When 211 MAX phase Nb₂AlC is calculated with revPBE, the elastic tensor component C33 is 285 GPa, the elastic tensor component C44 is 135 GPa and the elastic tensor component C66 is 109 GPa.

When rhombohedral Bi2Te3 (R-3m) is calculated with PBE0, the elastic tensor component C33 is 13.2 GPa, the elastic tensor component C44 is 5.2 GPa and the elastic tensor component C66 is 22.0 GPa. As measured, it has a C33 of 52 GPa (Brillouin scattering near the c axis), a C44 of 27.38 GPa (single crystal, 300 K, sound velocity) and a C66 of 23.35 GPa (single crystal, 300 K, sound velocity).

When YbAgGe (P6̄2m) is calculated with vdW-DF3-opt2, the elastic tensor component C33 is 107 GPa, the elastic tensor component C44 is 52.0 GPa and the elastic tensor component C66 is 31.1 GPa. When it is measured, the C33 is 39.7 GPa (hexagonal, single crystal, 4.2 K, zero field, ultrasonic phase comparison), the C44 is 34.4 GPa (single crystal, 4.2 K, zero magnetic field, ultrasonic phase comparison) and the C66 is 25 GPa (single crystal, 4.2 K, zero magnetic field, ultrasonic phase comparison).

When body-centered cubic Nb is calculated with r2SCAN+D4, the elastic tensor component C33 is 256 GPa, the elastic tensor component C44 is 12.4 GPa and the elastic tensor component C66 is 12.4 GPa. In the lab, Nb (Im-3m) shows a C44 of 28.4 GPa (single crystal, 298 K).

When Mo (Im-3m) is calculated with vdW-DF-cx, the elastic tensor component C33 is 490 GPa, the elastic tensor component C44 is 107 GPa and the elastic tensor component C66 is 107 GPa. When it is measured, the C44 is 109 GPa (bcc, single crystal).

When corundum-type V₂O₃ (R3̄c) is calculated with HSE06+D3, the elastic tensor component C33 is 366 GPa, the elastic tensor component C44 is 103 GPa and the elastic tensor component C66 is 101 GPa. As measured, it has a C33 of 332 GPa (trigonal, single crystal, 293 K, ultrasonic) and a C44 of 80 GPa (high-temperature metallic phase, 273 K).

When B2 TiCo (Pm-3m) is calculated with AM05, the elastic tensor component C33 is 221 GPa, the elastic tensor component C44 is 61.6 GPa and the elastic tensor component C66 is 61.6 GPa. When it is measured, the C44 is 68 GPa (rectangular parallelepiped resonance).

We ran PBE on YB₆ (Pm3̄m) and found that its elastic tensor component C33 is 458 GPa, its elastic tensor component C44 is 33.3 GPa and its elastic tensor component C66 is 33.3 GPa.

When clinopyroxene CaMgSi₂O₆ is calculated with r2SCAN, the elastic tensor component C33 is 281 GPa, the elastic tensor component C44 is 82.9 GPa and the elastic tensor component C66 is 76.6 GPa.

When rock-salt EuS is calculated with vdW-DF3-opt2, the elastic tensor component C33 is 159 GPa, the elastic tensor component C44 is 28.8 GPa and the elastic tensor component C66 is 28.8 GPa. In experiments on EuS (Fm-3m), the C44 is 27 GPa (ultrasonic velocity).

We ran r2SCAN+D3 on NaSi₃BO₈ (P1̄) and found that its elastic tensor component C33 is 124 GPa, its elastic tensor component C44 is 60.5 GPa and its elastic tensor component C66 is 40.5 GPa.

When spinel-type K₂Cd(CN)₄ is calculated with BLYP, the elastic tensor component C33 is 19.2 GPa, the elastic tensor component C44 is 3.3 GPa and the elastic tensor component C66 is 3.3 GPa.

We ran revTPSS on SrIn₂As₂ (P6₃/mmc) and found that its elastic tensor component C33 is 82.4 GPa, its elastic tensor component C44 is 27.4 GPa and its elastic tensor component C66 is 29.7 GPa.

When diamond cubic Sn is calculated with BEEF-vdW, the elastic tensor component C33 is 50.6 GPa, the elastic tensor component C44 is 24.3 GPa and the elastic tensor component C66 is 24.3 GPa. In experiments on Sn (Fd-3m), the C44 is 36.2 GPa (gray tin, 300 K).

We ran revTPSS on hexagonal WC and found that its elastic tensor component C33 is 978 GPa, its elastic tensor component C44 is 327 GPa and its elastic tensor component C66 is 245 GPa. As measured, it has a C33 of 972 GPa (single crystal, ultrasonic pulse-echo) and a C44 of 328 GPa (single crystal, ultrasonic pulse-echo).

We ran revTPSS on alpha-Zr (P6₃/mmc) and found that its elastic tensor component C33 is 176 GPa, its elastic tensor component C44 is 26.8 GPa and its elastic tensor component C66 is 41.0 GPa. As measured, it has a C33 of 165 GPa (hcp, single crystal), a C44 of 33 GPa (hexagonal, single crystal) and a C66 of 35.5 GPa (α, single crystal).